Simulation summary

PBEsol predicts that aluminium selenide (space group Cc, no. 9) has a lowest ω_opt(Γ) (< 0 if imaginary) of 47.78 cm^-1, a direction-averaged optical dielectric constant of 6.336 and a mean long-wavelength refractive index of 2.517. r2SCAN predicts that sodium nickelate (space group P21/c, no. 14) has a mean separation ⟨d⟩ between sodium and its 6 closest neighbors of 2.334 Å. HSE06 gives the Li-Lu-Ni-Sn compound LiLuNiSn (space group F-43m, no. 216) (-2% (001) biaxial strain) a theoretical density of 9.177 g/cm^3, a mean NN distance of 2.765 Å, a d_min(Sn–first shell) of 2.765 Å, a longest Sn bond length in the first coordination shell of 2.765 Å and a strain along the (001) plane normal of 1.489 %. r2SCAN predicts that Cu2ZnSnSe2S2 (space group Cmm2, no. 35) has a mean separation ⟨d⟩ between selenium and its 4 closest neighbors of 2.467 Å. PBEsol gives hafnium niobium nitride (Hf3NbN4) (space group P-6m2, no. 187) (remark: without LO-TO splitting) a highest-frequency Γ mode without LO–TO splitting of 659 cm^-1. PET-MAD-S 1.6 (machine-learned potential) gives BGa3P3Sb (space group P3m1, no. 156) an elastic stiffness constant C44 of 40.20 GPa, a Poisson's ratio νH in the Hill approximation of 0.267, an empirically estimated Vickers hardness of 6.612 GPa, a longitudinal acoustic velocity (polycrystalline average) of 5.499 km/s, a polycrystalline shear wave velocity of 3.101 km/s and a Debye temperature (elastic) of 379.5 K. SCAN gives Fe3Ga (space group Immm) (+2% uniaxial strain along [010]) an electronic density of states near the Fermi level (within about 0.2 eV) of 0.478 states/eV per atom, an average Fermi velocity of 4.646 10⁵ m/s, a spin polarisation in the vicinity of the Fermi level of -31.62 % and a largest local spin magnetic moment μ_spin of 2.639 Bohr magnetons. In the lab, unstrained Fe3Ga (Fm-3m) shows an ordered moment of 2.5 μB (for Fe). r2SCAN+rVV10 predicts that the Cd-Nb-Ni compound CdNbNi2 (space group P4/mmm, no. 123) (with the lattice vectors of CdNbPt2) (remark: doubtful) has an average Fermi velocity of 3.757 10⁵ m/s. PBEsol predicts that LiSrBi (space group P63/mmc) has a polycrystalline shear wave velocity of 2.122 km/s and a Debye temperature (elastic) of 227.6 K. PBEsol gives β-CuPd an average volume per atom of 13.0 Å³ per atom. Experimentally, it has a volume of 13.34 Å³/atom (diffraction). HSE06 gives lanthanum aluminum germanide (La2AlGe) (space group Amm2, no. 38) an average volume per atom of 28.0 Å³ per atom. AM05 gives the Ti-Cu compound Ti3Cu4 (space group I4/mmm, no. 139) an electronic density of states near the Fermi level (within about 0.2 eV) of 0.564 states/eV per atom, a spin polarisation in the vicinity of the Fermi level of 0.58 % and a largest local spin magnetic moment μ_spin of 0.253 Bohr magnetons. In the lab, it shows an ordered moment of 0.17 μB (single crystal, for Ti, 5 K, single-crystal neutron diffraction). HSE06 predicts that cesium rubidium tin oxide (CsRbSn2O3) (space group R-3m, no. 166) has an average volume per atom of 25.5 Å³ per atom. PBEsol gives the Ca-Zn-Al compound Ca2ZnAl3 (space group R-3m, no. 166) a bulk modulus K of 58 GPa. LDA gives Cu2GeS3 (space group Imm2) an electronic density of states near the Fermi level (within about 0.2 eV) of 0.090 states/eV per atom. evGW0@r2SCAN predicts that SrBiS2Cl (space group C2/m, no. 12) has a computed smallest valence-to-conduction band gap at the same k-point of 3.413 eV. PBEsol gives the Mo-Rh-Co compound Mo3Rh2Co (space group P-6m2, no. 187) (at a pressure of 2 GPa) a magnetic moment per atom of 0.06 μB per atom. PET-OMat-S (machine-learned potential) gives yttrium orthoaluminate (space group R-3c, no. 167) an average volume per atom of 10.4 Å³ per atom. Measurements on YAlO3 (P63/mmc) find a volume of 12.34 Å³/atom (diffraction). rVV10 gives titanium tin nitride (Ti2SnN) (space group R-3m, no. 166) a heat of formation of -1.02 eV atom⁻¹. PET-OMAD-S (machine-learned potential) predicts that Ag3PSe4 (space group P-43m, no. 215) (remark: without LO-TO splitting) has a highest-frequency Γ mode without LO–TO splitting of 365 cm^-1. PBEsol predicts that Zn2SSe (space group R3m) (-1% biaxial strain in the (0001) plane) has a strain energy of 2.445 meV per atom and a mean biaxial stress (tension positive) of -1.481 GPa. r2SCAN gives molybdenum ruthenium iridium oxide (MoRuIrO6) (space group P3m1, no. 156) (+1% (0001) biaxial strain) an average volume per atom of 9.8 Å³ per atom. LDA gives Ca4HfGe3O12 (space group P-1, no. 2) (remark: doubtful: it includes the strain energy of another functional's geometry) a heat of formation of -2.98 eV atom⁻¹. PET-OMAD-S (machine-learned potential) predicts that Mg6SeS5 (space group P-62m, no. 189) has an average volume per atom of 18.0 Å³ per atom. r2SCAN gives TaNb4 (space group R-3m) a lowest ω_opt(Γ) (< 0 if imaginary) of 117.2 cm^-1. GLLB-SC predicts that indium aluminum antimonide (InAlSb2) (space group R3m, no. 160) (+0.75% (0001) biaxial strain) has a computed smallest valence-to-conduction band gap at the same k-point of 0.906 eV. HSE06 predicts that GaSiCN (space group P3m1, no. 156) has a heat of formation of -0.49 eV atom⁻¹. SevenNet-0 (machine-learned potential) gives tantalum nickel silicide (Ta2NiSi2) (space group Immm, no. 71) a heat of formation of -0.64 eV atom⁻¹. r2SCAN predicts that Ta2CuCS2 (space group P3m1, no. 156) has an average volume per atom of 14.6 Å³ per atom. WC gives MgLuNS (space group P4/mmm, no. 123) a me* of 0.29 m₀. r2SCAN gives cesium rubidium palladium telluride (Cs3RbPd2Te4) (space group C2, no. 5) (at a pressure of 2 GPa) an average volume per atom of 35.4 Å³ per atom. PET-OMat-S (machine-learned potential) predicts that Y4GaPS2 (space group P2/m, no. 10) has a Voigt–Reuss–Hill shear modulus of 43.58 GPa, a Young's modulus (Voigt–Reuss–Hill average) of 109.7 GPa, a Poisson's ratio νH in the Hill approximation of 0.258, a longitudinal acoustic velocity (polycrystalline average) of 5.306 km/s, a polycrystalline shear wave velocity of 3.029 km/s and a Debye temperature (elastic) of 353.7 K.